Simulation summary

optB86b-vdW run on LaSiI (space group P-3m1) finished: volume = 30.2 A^3/atom
r2SCAN+D3 run on PH2Cl3 (space group P1) finished: E_f = -0.54 eV atom⁻¹
GGA-PBE run on lead fluoride (space group P42/mnm) finished: theoretical E_g = 3.77 eV; vs observed: PbF2 (Fm-3m): band gap 5.84 eV (298 K, reflectance)
the free ion's multiplets run on EuTiBO5 (space group C2/c) finished: effective magnetic moment of the free f ion at 300 K = 3.1 μB
r2SCAN+rVV10 run on Zr3I5Cl (space group P21/m) finished: E_f = -1.18 eV atom⁻¹
r2SCAN meta-GGA run on Yb2CH2 (space group P-3m1) finished: volume = 13.2 A^3/atom
GGA-PBE run on LiMn5Ge2 (space group I-42d) finished: calculated density = 7.30 g cm⁻³, decomposition energy (negative if stable) = 55 meV atom⁻¹, energy of cohesion = 3.65 eV atom⁻¹, density of states at the Fermi level = 0.49 per eV per atom
GGA-PBE run on OsCdP8 (space group P-1) finished: volume = 17.8 A^3/atom
an independent-particle absorption spectrum (r2SCAN+U, shifted to HSE06's gap) run on Ni2P2O7 (space group P-31m), gap: HSE06, wavelength: 589, thickness: 500 finished: Abbe no. = 55.4
GGA-PBE run on Na3AlH4I2 (space group Cmcm) finished: volume = 28.0 A^3/atom
GGA-PBE run on BaYCuTe3 (space group Cmcm) finished: volume = 31.7 A^3/atom; vs observed: volume 30.44 Å³/atom (diffraction)
r2SCAN+U fit to orders run on BiMnO3 (space group Pnma), transition: Curie finished: mean-field estimate of the Curie point from J_ij fitted to spin-configuration energies = 270 K, Curie–Weiss temperature Θ_CW from exchange parameters fitted to magnetic orderings = 270 K, magnon band width W_mag (fit to spin configurations) = 72 meV, magnon stiffness by total-energy mapping analysis = 79 meV Å²; vs observed: BiMnO3 (phase not stated): Curie-Weiss temperature 126 K
r2SCAN meta-GGA run on TiFe3 (space group Fm-3m) finished: total magnetic moment per atom = 1.35 μ_B/atom
r2SCAN+rVV10 run on RbBiCo2O6 (space group Cmcm), spin-paired calculation finished: incompressibility = 66 GPa
r2SCAN+U run on chromium arsenate (space group P21/c) finished: incompressibility = 231 GPa
HSE06 hybrid DFT run on TlUO3 (space group Pm-3m) finished: theoretical E_g = 3.56 eV
r2SCAN+rVV10 run on CsCoCl4 (space group P21/c) finished: total magnetic moment per atom = 0.00 μ_B/atom
r2SCAN+rVV10 run on BaPd2S4 (space group P21/m) finished: volume = 22.0 A^3/atom
r2SCAN+D4 run on (H2OCl)(SO3Cl) (space group Cm) finished: E_f = -0.85 eV atom⁻¹
r2SCAN+U run on MnScTiO4 (space group Imma) finished: largest atom-resolved magnetic moment = 4.22 μB, saturation magnetic polarisation J_s = 0.00 T, min(E_non-FM) − E_FM = -23 meV per magnetic atom
r2SCAN meta-GGA run on Li4Zn2Al4Si5 (space group I-4) finished: volume = 17.1 A^3/atom
r2SCAN+U run on U3O8 (space group Cmmm) finished: G = 64.7 GPa, elastic modulus (E) = 174 GPa; vs observed: U3O8 (Amm2): Young's modulus 172.2 GPa (293 K)
r2SCAN meta-GGA run on WON (space group P21/m) finished: total magnetic moment per atom = 0.00 μ_B/atom
GGA-PBE run on CaFe3O4 (space group P42/mmc) finished: largest atom-resolved magnetic moment = 2.86 μB, saturation magnetic polarisation J_s = 0.54 T, spin polarization ratio at the Fermi energy (absolute value) = 37 %, min(E_non-FM) − E_FM = -35 meV per magnetic atom
r2SCAN meta-GGA run on LaGdCuO4 (space group I4mm) finished: largest atom-resolved magnetic moment = 6.85 μB, saturation magnetic polarisation J_s = 0.00 T, min(E_non-FM) − E_FM = -45 meV per magnetic atom
r2SCAN meta-GGA run on KBaYWO6 (space group F-43m) finished: theoretical E_g = 2.96 eV
r2SCAN meta-GGA run on Na2In3Pb (space group R-3m) finished: total magnetic moment per atom = 0.00 μ_B/atom
r2SCAN+U run on KMnO2 (space group I-42d) finished: calculated density = 3.59 g cm⁻³, decomposition energy (negative if stable) = 136 meV atom⁻¹
HSE06 hybrid DFT run on SbAsO4 (space group P21/m) finished: theoretical E_g (direct) = 4.93 eV
r2SCAN+rVV10 run on B8Se12S3I6 (space group P63/m) finished: volume = 28.4 A^3/atom
the filling of voids (a learned potential's choice of filling) run on YScCu2Ge2 (space group P-3m1), element: H finished: number of H atoms inserted per formula unit = 2
GGA-PBE run on Lu2PtSn (space group Fm-3m) finished: E_f = -0.81 eV atom⁻¹